First-principles data

Ca2As2O7 in Fd-3m, (111) surface / r²SCAN / surface energy 1.32 J/m²
LiYH4 in P2/c / r²SCAN / volume per atom 10.8 Å3/atom
monoclinic Ba2LaTaO6 in P21/c / r²SCAN / formation energy per atom -3.38 eV/atom
χ-W5Re24 / r²SCAN / total magnetic moment per atom 0.00 μB per atom
orthorhombic Sr7Cu24PtO32 in Cmm2 / r2SCAN+U / formation energy per atom -1.27 eV/atom
trigonal LaAg4Sc3S8 in P3m1 / r²SCAN / total magnetic moment per atom 0.00 μB per atom
cubic SrSnTe2 in Fd-3m / HSEsol / calculated lowest direct bandgap 2.00 eV / mass density 5.62 g/cm^3 / energy above the lowest-energy combination of other phases 60 meV atom⁻¹
orthorhombic CaMgCuH5 in Ama2 / r²SCAN / formation energy per atom -0.32 eV/atom
orthorhombic dibismuth tetroxide in Pna21 / HSE06 / calculated lowest direct bandgap 2.28 eV / calculated energy gap including spin-orbit interaction 2.22 eV; vs measured: BiO2 (C2/c): optical gap = 2.0 eV (at an unstated temperature)
hexagonal BaPd in P63/mmc / PBEsol / volume per atom 29.6 Å3/atom
tetragonal Fe5SiB2 in I4/mcm, (001) surface plane / r²SCAN / E_vac − E_F 4.69 eV
PdTi7Ge16O48 in P2 / HSE06 / calculated energy gap including spin-orbit interaction 3.54 eV / mass density 4.27 g/cm^3 / energy above the lowest-energy combination of other phases 44 meV atom⁻¹
tetragonal WNi9Zn2 in I4/mmm, (001) surface plane / r²SCAN (remark: on the Ni side of (001), next to Ni and W) / r2SCAN activation energy for N2 dissociation from the gas phase 1.50 eV / r2SCAN N2* dissociation barrier 2.18 eV / E_TS(N2 dissociation, r²SCAN) 1.500 eV / energy of dissociatively adsorbed N2 with adjacent fragments, using the r²SCAN functional -0.52 eV
monoclinic Li4CdSi2Te3Se4 in C2 / derived from HSE06, and from the study of doping limits (r2SCAN+rVV10, against HSE06's band edges) / energy difference between the n-type and p-type doping limits 0.73 eV
KNa2As in Fm-3m / HSE06 / volume per atom 24.9 Å3/atom
pyroxene-type BiGaO3 / r²SCAN / r2SCAN electronic dielectric constant 4.77
TbOs2P in P21/c, no spin / r²SCAN / formation energy per atom -0.45 eV/atom
triclinic GdBi17As6Te18 in P1 / r2SCAN+rVV10 / bulk modulus 29 GPa
orthorhombic InAl2Sb3 in Cmc21 / DD-r2SCANH with spin-orbit coupling / difference between the lowest direct and fundamental band gaps (E_dir − E_g) in DD-r2SCANH 0.00 eV
tetragonal AgPdO2 in I41/amd / r²SCAN / formation energy per atom -0.38 eV/atom
triclinic ordered Cs2Li2CuGaSe2.5S1.5 in P1 / r²SCAN / bulk modulus 26 GPa
double perovskite strontium yttrium niobate / r²SCAN / bulk modulus 147 GPa
proustite (silver orthothioarsenite) / r2SCAN+rVV10 / mass density 5.62 g/cm^3 / energy above the lowest-energy combination of other phases -3 meV atom⁻¹ / cohesive energy (E_coh) 3.27 eV/atom; vs measured: density = 5.57 g/cm³ (proustite, 298 K)
tetragonal VFeRuAl in P4/nmm / r²SCAN (remark: the magnetic order is undecided) / max. atomic moment 2.64 Bohr magnetons / saturation magnetic polarisation J_s 0.00 T / abs((N_↑ − N_↓)/(N_↑ + N_↓)) at E_F 0.00 % / energetic preference for ferromagnetism over the lowest-lying alternative ordering -1 meV per magnetic atom
monoclinic K15Sc7Ir8O30 in C2/m / HSE06 / calculated lowest direct bandgap 3.48 eV / calculated energy gap including spin-orbit interaction 3.45 eV / mass density 6.14 g/cm^3 / energy above the lowest-energy combination of other phases 12 meV atom⁻¹
orthorhombic Li4MgPd4Ga in Cmmm, (010) surface plane, sites: 2 / the study of adsorption in the RPA (on RPBE's orbitals and structures) / random-phase approximation (RPA) energy of atop-bound H minus that at its lowest-energy alternative site -0.33 eV / energy of on-top CO relative to the most favourable alternative site in the random-phase approximation 0.23 eV
cubic Cs6Ga17Ge4As13 in F-43m / r2SCAN+rVV10 / total magnetic moment per atom 0.00 μB per atom
monoclinic HoMoO4Cl in C2/m / r²SCAN / mass density 5.03 g/cm^3 / energy above the lowest-energy combination of other phases -35 meV atom⁻¹
orthorhombic ordered Sn0.5Ge0.5Te0.5Se0.5 in Pmc21 / optB86b-vdW / energy barrier for interlayer sliding 4.02 meV/Å²
tetragonal Zr2O2SeS in P4/nmm / r2SCAN+rVV10 / volume per atom 14.8 Å3/atom
Ba2Sr3BiCuTi5O18 in P3 / r²SCAN / volume per atom 12.3 Å3/atom
Sc6Ti20WC26 in Imm2 / r²SCAN (remark: the magnetic order is undecided) / total magnetic moment per atom 0.02 μB per atom